DFT results

According to r²SCAN, WMo2N3 [P63/mmc] (P = 7.5 GPa) has a volume of 10 Å³ per atom. According to MACE-MPA-0 (machine-learned potential), TiTaGe2Si2 [F222] (-1.6% biaxial strain in the (001) plane) has a volume of 15 Å³ per atom. According to GGA-PBEsol, delafossite CuScO2 [R-3m] has a volume of 13 Å³ per atom. In experiments on CuScO2 (R-3m), the volume is 12.75 Å³/atom (diffraction). At the GGA-PBE level, MgZnO2 [R-3m] shows a volume of 10 Å³ per atom. At the PBE+U level, LiAg3V4O12 [Cm] shows a volume of 13 Å³ per atom. At the LDA level, Bi3AlO6 [R3] shows a volume of 14 Å³ per atom. According to PET-OMAD-S (machine-learned potential), PdAu7 [Cmmm] (-2% uniaxial strain parallel to [100]) has a volume of 17 Å³ per atom. According to GFN1-xTB (tight binding), In4PAs2Sb [R3m] has a volume of 29 Å³ per atom. According to revTPSS, rutile TiO2 [P42/mnm] has a volume of 11 Å³ per atom. When it is measured, the volume is 10.40 Å³/atom (diffraction). According to SevenNet-0 (machine-learned potential), KLaTi2O6 [Pmm2] has a volume of 12 Å³ per atom. At the GGA-PBEsol level, MgB2Si2 [Pnnm] shows a volume of 14 Å³ per atom. At the GGA-PBEsol level, ZrWMo4N6 [P3m1] (+3% uniaxial strain parallel to [1-100]) shows a volume of 10 Å³ per atom.